Calculations on TaNb (P4/nmm) (P4/nmm order with 75% unlike pairs) with PET-OMat-S (machine-learned potential) yield a cell volume per atom of 18.3 Å3/atom. With PET-OMat-S (machine-learned potential), we obtain for Hf2Pt2S7Se (Cm) a cell volume per atom of 21.8 Å3/atom. With PBEsol, we obtain for lead zirconium hafnium oxide (Pb2ZrHfO6) (Pmm2, No. 25) a cell volume per atom of 14.2 Å3/atom. Calculations on BaAl4 (I4/mmm) (-1.5% biaxial strain in the (100) plane) with PBE yield a cell volume per atom of 23.3 Å3/atom. Calculations on GeSiO4 (P21, No. 4) (uniaxial [100] strain of +1%) with PET-OMat-S (machine-learned potential) yield a cell volume per atom of 15.6 Å3/atom. Calculations on tantalum niobium carbide (Ta6NbC7) (Immm, No. 71) (+1% biaxial strain parallel to (001)) with r2SCAN yield a cell volume per atom of 11.3 Å3/atom. Calculations on HfPtSe4 (P2/m) with PBE+D3(BJ) yield a cell volume per atom of 22.4 Å3/atom. With PET-OMAD-S (machine-learned potential), we obtain for In4Ga4Se6TeS (Amm2) (+1% uniaxial strain along [010]) a cell volume per atom of 25.0 Å3/atom. With GFN1-xTB (tight binding), we obtain for In3P2As (P-3m1, No. 164) a cell volume per atom of 19.8 Å3/atom. Calculations on indium aluminum arsenide (In2AlAs3) (P3m1, No. 156) with PBEsol yield a cell volume per atom of 26.4 Å3/atom. With MACE-MPA-0 (machine-learned potential), we obtain for intermetallic Fe2CoPt (Pmm2, No. 25) (remark: doubtful: it relaxed to a cell whose proportions differ from the given one's by over 8%) a cell volume per atom of 12.9 Å3/atom. Calculations on AuSbPBr (P3m1, No. 156) (pressure: 2 GPa) with r2SCAN+D4 yield a cell volume per atom of 24.8 Å3/atom. Calculations on titanium tin oxide (Ti2SnO6) (C222, No. 21) with rigid-ion Morse (force field) yield a cell volume per atom of 20.7 Å3/atom. With LDA, we obtain for PbSnP2 (R3m) (+3% biaxial strain in the (0001) plane) a cell volume per atom of 31.0 Å3/atom. With PBE, we obtain for intermetallic WNb2 (P-3m1, No. 164) a cell volume per atom of 17.3 Å3/atom. With PBEsol, we obtain for Zn2SeTe (P2, No. 3) (+2.4% biaxial strain parallel to (100)) a cell volume per atom of 23.2 Å3/atom. Experiment gives ScAg (Pm-3m) a volume of 19.86 Å³/atom (diffraction). With SevenNet-0 (machine-learned potential), we obtain for B2 ScAg (Pm-3m, No. 221) a cell volume per atom of 20.5 Å3/atom. With Tersoff (force field), we obtain for Ge15Si (P3m1, No. 156) (+2.4% biaxial strain parallel to (0001)) a cell volume per atom of 23.3 Å3/atom. With SevenNet-0 (machine-learned potential), we obtain for ZrMo3Fe3Si6 (Cmm2) (at 15 GPa) (remark: not the ground state) a cell volume per atom of 13.1 Å3/atom. Calculations on calcium lead selenide (Ca3PbSe4) (Pmmm, No. 47) with LDA yield a cell volume per atom of 25.4 Å3/atom. With PBE, we obtain for TiNbCN (R3m, No. 160) a cell volume per atom of 10.5 Å3/atom. With MACE-MPA-0 (machine-learned potential), we obtain for B20 CoGe a cell volume per atom of 12.4 Å3/atom. With PBEsol, we obtain for scandium bismuth aluminum oxide (Sc2BiAlO6) (P-6m2, No. 187) a cell volume per atom of 12.8 Å3/atom. Calculations on tungsten molybdenum telluride (WMo3Te8) (Imm2, No. 44) (+1% biaxial strain parallel to (010)) with rev-vdW-DF2 yield a cell volume per atom of 25.8 Å3/atom.